Q: What does r2SCAN give for an isolated sheet of ordered MoS1.5Te0.5 (under an in-plane biaxial strain of +3%)?
A: The calculated minimum direct energy gap is 1.276 eV.

Task: estimate the HSE06@PBE result for Sn2PbSiO8 in C2.
Answer: calculated minimum direct energy gap 2.404 eV

Q: What does HSE06@PBE give for InGaAlAs3 in Imm2?
A: The calculated minimum direct energy gap is 0.957 eV.

Task: estimate the GW (G0W0@PBE) result for cubic BaZrO3 (under biaxial strain of +2.4% in the (110) plane, other dimensions fixed).
Answer: calculated minimum direct energy gap 4.584 eV
In the lab, unstrained BaZrO3 (cubic perovskite, Pm-3m) shows a smallest direct gap of 4.89 eV (UV-visible transmittance).

Q: What does PBE+D3 give for MgCl2 in P42/mnm, No. 136 (+2% biaxial strain parallel to (001))?
A: The calculated minimum direct energy gap is 4.078 eV.
In experiments on unstrained MgCl2 (R-3m), the band gap is 9.2 eV.

Q: What does HSE06@PBE give for BaSrZrSnO6 in F-43m, No. 216 (+2.4% biaxial strain parallel to (001))?
A: The calculated minimum direct energy gap is 5.708 eV.

Q: What does HSE06 give for an isolated sheet of Bi2SeTe2?
A: The calculated minimum direct energy gap is 1.841 eV.

Q: What does HSE06 give for MoSn2 in P6222 (+1.6% biaxial strain in the (0001) plane, other dimensions held) (remark: doubtful: the step to a band edge, which was taken from another method's bands, may not hold here)?
A: The calculated minimum direct energy gap is 0.756 eV.

Task: estimate the HSE06@PBE result for NaLiSbNbS6 in R3, No. 146 (+4.5% strain along [0001], no Poisson relaxation).
Answer: calculated minimum direct energy gap 1.342 eV

Task: estimate the HSE06@PBE result for ordered KTa0.5Nb0.5O3 in Pm, No. 6.
Answer: calculated minimum direct energy gap 4.117 eV

Q: What does PBE give for TiO2-II (-1% [010] uniaxial strain)?
A: The calculated minimum direct energy gap is 2.597 eV.
In experiments on unstrained TiO2 (anatase, I41/amd), the smallest direct gap is 3.98 eV (experiment quoted from earlier work).

Task: estimate the PBE0@PBE result for zinc-blende AlN.
Answer: calculated minimum direct energy gap 6.143 eV
Measurements on AlN (F-43m) find a smallest direct gap of 5.93 eV (film, spectroscopic ellipsometry).